Calculated properties

crystal & symmetry & system & theory & remark & result & measured \\
\hline
GePb$_{2}$C$_{2}$Sn & P3m1, #156 & constrained to the GeTa$_{2}$C$_{2}$Sn lattice & PBEsol & - & N(E) within ~0.2 eV of E$_{F}$ 0.395 states/eV per atom & - \\
BaVSe3 & P63/mmc & no spin & r2SCAN & - & N(E) within ~0.2 eV of E$_{F}$ 0.687 states/eV per atom & - \\
VSiC2 & P63mc & - & r2SCAN & - & N(E) within ~0.2 eV of E$_{F}$ 0.468 states/eV per atom & - \\
Al$_{2}$CS & R$\bar{3}$m, #166 & +1% axial strain along [1$\bar{1}$00] at fixed cross-section & PBE & - & N(E) within ~0.2 eV of E$_{F}$ 0.037 states/eV per atom; strain energy E$_{s}$ 1.278 meV/atom; σ (uniaxial, tension positive) 3.411 GPa & - \\
Bi$_{4}$SbO$_{4}$Br & C2/m, #12 & - & PBE & - & N(E) within ~0.2 eV of E$_{F}$ 0.079 states/eV per atom & - \\
HfNbTi$_{2}$Si$_{4}$ & Pmm2, #25 & - & PBE & - & N(E) within ~0.2 eV of E$_{F}$ 0.587 states/eV per atom & - \\
AlVGe$_{2}$ & R3m, #160 & P = 5 GPa & TPSS & doubtful & N(E) within ~0.2 eV of E$_{F}$ 0.643 states/eV per atom & - \\
GeHfCSn & Pmm2 & - & PBEsol & - & N(E) within ~0.2 eV of E$_{F}$ 0.511 states/eV per atom; Fermi-surface average of v$_{F}$ 4.268 10⁵ m/s & - \\
NbWS$_{4}$ & - & sheet, biaxial in-plane strain ε = +0.8% & GFN1-xTB (tight binding) & - & N(E) within ~0.2 eV of E$_{F}$ 0.831 states/eV per atom; strain energy E$_{s}$ 1.549 meV/atom; avg. in-plane σ$_{2D}$ (tension > 0) 0.776 N/m & - \\
ZrMoN2 & P-6m2 & - & LDA & - & N(E) within ~0.2 eV of E$_{F}$ 0.520 states/eV per atom; Fermi-surface average of v$_{F}$ 2.763 10⁵ m/s & - \\
AuGaSeTe & - & sheet & WC & - & N(E) within ~0.2 eV of E$_{F}$ 0.643 states/eV per atom & - \\
ordered Ta$_{0.5}$Nb$_{0.5}$Al$_{3}$ & Cmmm, #65 & (010)-plane biaxial strain: -1.5% & LAK & - & N(E) within ~0.2 eV of E$_{F}$ 0.115 states/eV per atom & - \\
PbSiGe$_{6}$ & Amm2, #38 & ε_[010] = -0.8%, uniaxial & PBEsol & doubtful: the k-mesh, or the interpolation on it, may be too coarse & N(E) within ~0.2 eV of E$_{F}$ 0.067 states/eV per atom & - \\
GeSiCSn & Pmm2, #25 & - & PBEsol & - & N(E) within ~0.2 eV of E$_{F}$ 0.306 states/eV per atom; Fermi-surface average of v$_{F}$ 7.916 10⁵ m/s & - \\
ZrTa$_{4}$C$_{5}$ & R$\bar{3}$m, #166 & P = 15 GPa & PBE & - & N(E) within ~0.2 eV of E$_{F}$ 0.268 states/eV per atom & - \\
TaWS$_{4}$ & - & sheet & PBEsol & - & N(E) within ~0.2 eV of E$_{F}$ 0.414 states/eV per atom & - \\
Co & Fm-3m & - & PBEsol & - & N(E) within ~0.2 eV of E$_{F}$ 1.120 states/eV per atom; Fermi-surface average of v$_{F}$ 3.857 10⁵ m/s; spin polarisation in the vicinity of the Fermi level -73.16 %; Voigt–Reuss–Hill shear modulus 120.4 GPa; modulus of elasticity (Hill average) 311.2 GPa; C$_{11}$ 344.6 GPa & Young's modulus 199.7 GPa (β (fcc), 298 K), C11 225 GPa (298 K); Co (P63/mmc): shear modulus 79.3 GPa \\
Zr4PtZn & C2/m & - & LDA & - & N(E) within ~0.2 eV of E$_{F}$ 0.700 states/eV per atom & - \\
Hf$_{2}$ZrCN & R3m, #160 & - & PBEsol & - & N(E) within ~0.2 eV of E$_{F}$ 0.719 states/eV per atom & - \\
IrMn & Cmmm & - & WC & not the ground state & N(E) within ~0.2 eV of E$_{F}$ 0.942 states/eV per atom; Fermi-surface average of v$_{F}$ 4.634 10⁵ m/s; spin polarisation in the vicinity of the Fermi level 13.13 %; maximum spin magnetic moment on a single atom 3.224 μ_B & - \\
MnP-type PtGe & - & - & LDA (VWN)+SOC & - & N(E) within ~0.2 eV of E$_{F}$ 0.269 states/eV per atom & - \\
orthorhombic Ag$_{3}$Sn & - & - & PBE+SOC & - & N(E) within ~0.2 eV of E$_{F}$ 0.279 states/eV per atom & - \\
Nb$_{6}$CN$_{2}$ & P312, #149 & - & vdW-DF-cx & - & N(E) within ~0.2 eV of E$_{F}$ 0.338 states/eV per atom & - \\
Ag$_{2}$Cd & I4/mmm, #139 & - & SCAN & - & N(E) within ~0.2 eV of E$_{F}$ 0.258 states/eV per atom & - \\
Ti$_{2}$TaNbN$_{4}$ & R3m, #160 & - & r2SCAN & - & N(E) within ~0.2 eV of E$_{F}$ 0.423 states/eV per atom & - \\
InSn$_{3}$ & Fm$\bar{3}$m, #225 & ε_[111] = +0.8%, uniaxial & r2SCAN & - & N(E) within ~0.2 eV of E$_{F}$ 0.573 states/eV per atom; strain energy E$_{s}$ 0.198 meV/atom; σ (uniaxial, tension positive) -0.052 GPa & - \\
TiSi & Cmmm, #65 & (010)-plane biaxial strain: +1% & r2SCAN & - & N(E) within ~0.2 eV of E$_{F}$ 0.506 states/eV per atom; Fermi-surface average of v$_{F}$ 4.739 10⁵ m/s; strain energy E$_{s}$ 1.523 meV/atom; average in-plane normal stress (+ tensile, − compressive) 1.923 GPa & - \\
ZrWS$_{2}$ & Pmm2, #25 & ε_[010] = -1%, uniaxial & RPBE & - & N(E) within ~0.2 eV of E$_{F}$ 0.531 states/eV per atom; Fermi-surface average of v$_{F}$ 4.665 10⁵ m/s & - \\
NbCoSi$_{2}$ & Pmmm, #47 & constrained to the HfCoSi$_{2}$ lattice & PBE & - & N(E) within ~0.2 eV of E$_{F}$ 0.787 states/eV per atom; Fermi-surface average of v$_{F}$ 2.756 10⁵ m/s; maximum spin magnetic moment on a single atom 0.000 μ_B & - \\
Ti4C3 & R3m & - & LDA & - & N(E) within ~0.2 eV of E$_{F}$ 0.391 states/eV per atom & - \\
hcp Cs & - & - & PBEsol & - & N(E) within ~0.2 eV of E$_{F}$ 1.269 states/eV per atom; Fermi-surface average of v$_{F}$ 5.108 10⁵ m/s & - \\
Ti$_{2}$W$_{2}$CN & I$\bar{4}$m2, #119 & - & PBE & - & N(E) within ~0.2 eV of E$_{F}$ 0.756 states/eV per atom & - \\